Computed values

Compound	Symmetry	Case	Method	Remark	Result	experiment
silver copper sulfide	Cmcm, orthorhombic	-	DFT-LDA	doubtful	isotropic shear modulus μ (Hill approximation) 19.45 GPa; Young's modulus (Voigt–Reuss–Hill average) 52.91 GPa; isotropic Poisson ratio (VRH) 0.360; polycrystalline P-wave velocity 3.663 km/s; transverse elastic wave velocity in the polycrystal 1.712 km/s; Debye temperature derived from elastic moduli 223.3 K	-
ordered In0.5Al0.5P0.5As0.5	P3m1, trigonal	-	r²SCAN	-	Debye temperature derived from elastic moduli 341.9 K	-
ordered TiS0.5Se1.5	-	isolated sheet, in-plane uniaxial ε = -1.5%, ⊥ shortest lattice translation	GGA-PBE	-	calculated band gap E_g 0.00 eV	-
MgLa2TiO6	P21/c	-	HSE	-	calculated minimum direct band gap 4.834 eV	-
AgBeAs	P63/mmc	-	PET-MAD-S 1.6 (machine-learned potential)	-	minimum optical phonon frequency ω_min at the Γ point (imaginary modes negative) -61.08 cm^-1	-
RuCu	R-3m, rhombohedral	-	MACE-MPA-0 (machine-learned potential)	-	second-order elastic constant C44 75.14 GPa; isotropic Poisson ratio (VRH) 0.336; polycrystalline P-wave velocity 5.515 km/s; transverse elastic wave velocity in the polycrystal 2.744 km/s; Debye temperature derived from elastic moduli 388.3 K	-
Cd2HgS3	I-4m2	-	GGA-PBEsol	-	electron effective mass 0.06 mₑ	-
NaNiHf2F11	C2/m	-	PBE+U	-	magnetic moment per atom 0.13 μ_B/atom	-
3C-SiC	F-43m	+0.5% biaxial strain in the (001) plane	SCAN	-	cell volume per atom 10.4 Å3/atom	unstrained SiC (F-43m): volume 10.35 Å³/atom (diffraction)
Mg2CdZnO4	P3m1	P3m1 order with 40% unlike pairs	r²SCAN	-	total energy minus that of the P3m1 configuration in which 20% of pairs are unlike 0.233 meV/atom	-
chalcopyrite beryllium silicon nitride	I-42d, tetragonal	+0.8% [001] uniaxial strain	GGA-PBEsol	doubtful	directionally averaged hole effective mass (harmonic mean) 0.676 mₑ	-
Sr3ZrTiRuO9	P3m1, trigonal	-	r²SCAN	-	density of states within about 0.4 eV of the Fermi energy 0.161 states/eV per atom; spin polarization around the Fermi energy -99.16 %; largest local magnetic moment (spin contribution) 1.113 Bohr magnetons	-